Simulation summary

| formula | space group | case | observed | theory | remark | result |
|---|---|---|---|---|---|---|
| CsRbCd2Bi2 | P4mm | on the lattice of CsRbMg2Bi2 | - | PBEsol | - | density of states within about 0.2 eV of the Fermi energy 0.119 states/eV per atom; GH 9.44 GPa; E_VRH 24.15 GPa; C11 40.11 GPa; C12 10.67 GPa; C13 11.23 GPa |
| In4Al3P5As2 | R3m | +3% uniaxial strain along [11-20] | - | r2SCAN | - | calculated minimum vertical band gap 1.207 eV |
| NiMn2TiO6 | R3 | - | - | OFR2 | - | max. atomic spin moment ms 4.043 Bohr magnetons |
| rhombohedral BiFeO3 | R3c, rhombohedral | under +5.4% shear between [0001] and [11-20] | BiFeO3 (R3c): ordered moment = 3.9 μB (for Fe, give or take 0.2, including the spin that spreads onto neighbouring oxygen, at 5 K, by inelastic neutron scattering, on a single crystal) | HSE06 | - | calculated minimum vertical band gap 3.594 eV; max. atomic spin moment ms 4.051 Bohr magnetons; energy relative to the unstrained structure 3.267 meV/atom; shearing stress (τ) 1.500 GPa |
| Rh3Ni5 | Cmmm, orthorhombic | - | - | r2SCAN | - | V/N 12.0 Å^3/atom |
| InGaAl4Sb4As2 | Cm, monoclinic | - | - | HSE06 | - | calculated band gap 0.80 eV |
| BaCaNH | P6_3mc, hexagonal | - | - | HSE06 | - | V/N 19.3 Å^3/atom |
| NbMnPt4Al2 | P4/mmm, tetragonal | with the lattice vectors of CrMnPt4Al2 | - | PBEsol | - | average distance from each atom to its closest neighbor 2.647 Å; mean distance between the niobium site and the 12 closest atoms 2.768 Å |
| AuCu2Ag | I-4m2 | - | - | EAM (force field) | without LO-TO splitting | ω_max(Γ) 191 cm^-1 |
| Mg4YSe5 | I4/mmm, tetragonal | with the lattice vectors of Mg4ScSe5 | - | r2SCAN | - | density of states within about 0.2 eV of the Fermi energy 0.175 states/eV per atom |
| LaYAl2O6 | Imm2, orthorhombic | - | - | HSE06@PBE | - | calculated minimum vertical band gap 6.008 eV |
| Au2NiIn | I4/mmm, tetragonal | - | - | HSE06 | - | heat of formation -0.08 eV atom⁻¹ |